Calculated properties

| Formula | Case | Theory | Remark | ω_max(Γ) [cm⁻¹] | experiment |
|---|---|---|---|---|---|
| zinc-blende Si0.5Ge0.5 | ε_biax = -2.4% in the (001) plane | Tersoff (force field) | without LO-TO splitting | 468 | Si0.5Ge0.5 (diamond-type random alloy, Fd-3m): highest zone-centre phonon = 490 cm⁻¹ (film, 300 K, Raman scattering) |